At the r2SCAN level, AgAu2TlTiS4 (P-42m, tetragonal) shows a direction-averaged optical dielectric constant of 7.008 and a zero-frequency electronic refractive index (directional average) of 2.647.

At the HSE06 level, Ba2CuPtGe6 (Amm2, orthorhombic) shows an E_form of -0.52 eV/atom.

At the PBEsol level, YB2C2 (I4/mcm, tetragonal) (in the CaB2C2 lattice) shows a density of states within about 0.2 eV of the Fermi energy of 0.171 states/eV per atom.

At the PBEsol level, Zr3Ti3Zn2Si (P-62m) shows an E_form of -0.36 eV/atom.

According to PET-OMat-S (machine-learned potential), Sc9Ni2Pd (Immm, orthorhombic) has a B0 of 63 GPa.

At the r2SCAN level, ZrTi2CuIn2 (I4/mmm, tetragonal) shows an a of 4.236 angstrom, a c-axis lattice parameter of 24.53 angstrom, a calculated density of 7.246 g/cm3 and a mean distance to the closest neighbouring atom of 2.872 angstrom.

According to PBEsol, α-V2O5 (Pmmn, orthorhombic) (+0.5% biaxial strain parallel to (001)) (remark: without LO-TO splitting) has a highest-frequency Γ mode without LO–TO splitting of 1025 cm^-1. As measured, unstrained V2O5 (Pmmn) has a highest zone-centre phonon of 992 cm⁻¹ (Raman spectroscopy).

According to HISS, Al4N3P (Pm, monoclinic) has a B0 of 170 GPa.

At the PBEsol level, Mg3PBr3 (Pm) shows a B0 of 17 GPa.

According to HSE03, WCu3 (Pm-3m, cubic) (remark: doubtful; without LO-TO splitting) has a highest-frequency Γ mode without LO–TO splitting of 197 cm^-1.

According to optB88-vdW, PtCo4Pd (P2/m, monoclinic) (in the MnCo4Pd lattice) has a net magnetization of 1.21 μ_B/atom.

According to PBEsol, CdHgMn2Te4 (P3m1, trigonal) (remark: not the ground state) has a density of states within about 0.2 eV of the Fermi energy of 0.173 states/eV per atom, a degree of spin polarisation around EF of -70.14 % and a maximum atom-resolved spin moment of 4.422 μ_B.

According to PET-OMAD-S (machine-learned potential), Ti3TaIr2 (Cmmm) has a B0 of 196 GPa.

According to optB86b-vdW, TaPSe (Immm, orthorhombic) has an E_form of -0.70 eV/atom.

According to rVV10, AgAl4 (C2/m, monoclinic) has a volume per atom of 16.8 A^3/atom.

At the LDA level, KLaTi2O6 (C2/m, monoclinic) shows a computed bandgap energy of 3.42 eV.

At the r2SCAN+D3(BJ) level, CaInF6 (Fm-3m, cubic) shows a computed bandgap energy of 0.00 eV.

At the PBEsol level, CsRbZn2Bi2 (P4mm, tetragonal) shows a computed bandgap energy of 0.00 eV.

According to GAM, Cu2HgSiSeS3 (Cm, monoclinic) has a computed bandgap energy of 0.41 eV.

At the PBEsol level, Y2ScPt6Pd3 (C2/m, monoclinic) (+1.5% biaxial strain in (010), no Poisson relaxation) shows a lowest zone-centre optic mode frequency (negative when imaginary) of 68.39 cm^-1.

According to PBEsol, LaGaOTe2 (Pca21, orthorhombic) has a harmonic average of the effective mass of holes over crystal directions of 0.404 m₀.

At the r2SCAN level, YAl2CNO (R-3m, rhombohedral) shows a calculated density of 4.186 g/cm3, a mean distance to the closest neighbouring atom of 1.993 angstrom, an a of 3.354 angstrom, a c-axis lattice parameter of 45.17 angstrom and a ⟨d⟩ from the Y site to its 6 NNs of 2.380 angstrom.

According to PBEsol, AgGa3As2Se2 (P-4m2, tetragonal) has an E_form of -0.34 eV/atom.

According to rev-vdW-DF2, LuGeTe3 (P-31m) has an elastic stiffness coefficient c13 of 10.23 GPa, an elastic stiffness coefficient c33 of 30.53 GPa, an elastic stiffness coefficient c44 of 10.04 GPa and a Hill-averaged Poisson ratio of 0.255.

At the PBEsol level, Hf2ZrVN4 (Pmm2, orthorhombic) shows a lowest zone-centre optic mode frequency (negative when imaginary) of 130.4 cm^-1.

According to r2SCAN, Mg2Y (P6/mmm, hexagonal) has an in-plane ρλ product of 17.55 10⁻¹⁶ Ω m² and a ρ0λ along c of 8.796 10⁻¹⁶ Ω m².

At the r2SCAN+D3(BJ) level, Cd3Zn3S5Se (P3m1, trigonal) (in the Mg3Zn3S5Se lattice) shows a computed bandgap energy of 1.90 eV.

At the HSE06 level, Y3RhZn2 (P4/mmm) shows a density of states within about 0.2 eV of the Fermi energy of 0.594 states/eV per atom.

At the BEEF-vdW level, KLuTe2 (R-3m, rhombohedral) (remark: doubtful: it includes the strain energy of another functional's geometry) shows an E_form of -1.32 eV/atom.

At the HSE06 level, Y2AgO2 (Fmmm, orthorhombic) shows a volume per atom of 18.3 A^3/atom.

According to PBEsol+D3(BJ), NaAgAl2S4 (I-4, tetragonal) (-2% biaxial strain parallel to (001)) has a computed bandgap energy of 2.34 eV.

At the HSE06 level, La2Ti2GeO9 (C2/m, monoclinic) shows a largest normal-mode wavenumber at the simulation cell's Brillouin-zone center of 903.9 cm^-1.